Computed values

When InGaSb2 (P3m1) is calculated with PBEsol, the mean atomic volume is 31.4 Å^3/atom.

We ran rVV10 on ottemannite Sn2S3 (Pnma) (+2% biaxial strain in the (010) plane) and found that its mean atomic volume is 25.3 Å^3/atom. When unstrained Sn2S3 (Pnma) is measured, the volume is 23.34 Å³/atom (diffraction).